DFT results

| compound | symmetry | theory | result | expt. |
|---|---|---|---|---|
| RbPSe6 | Pca21 | r²SCAN+D4 | cell volume per atom 29.9 A^3/atom | volume 28.92 Å³/atom (293 K, diffraction) |
| rock-salt RbF | - | DFT-PBEsol | static ε$_{r}$ 7.0 | static permittivity 6.48 (293 K) |
| D022 VNi$_{3}$ | - | DFT-r2SCAN | cell volume per atom 10.8 A^3/atom | volume 11.14 Å³/atom (diffraction) |
| Na$_{2}$SO$_{3}$ | P-3 | DFT-HSE06 | cell volume per atom 13.3 A^3/atom | volume 13.10 Å³/atom (diffraction) |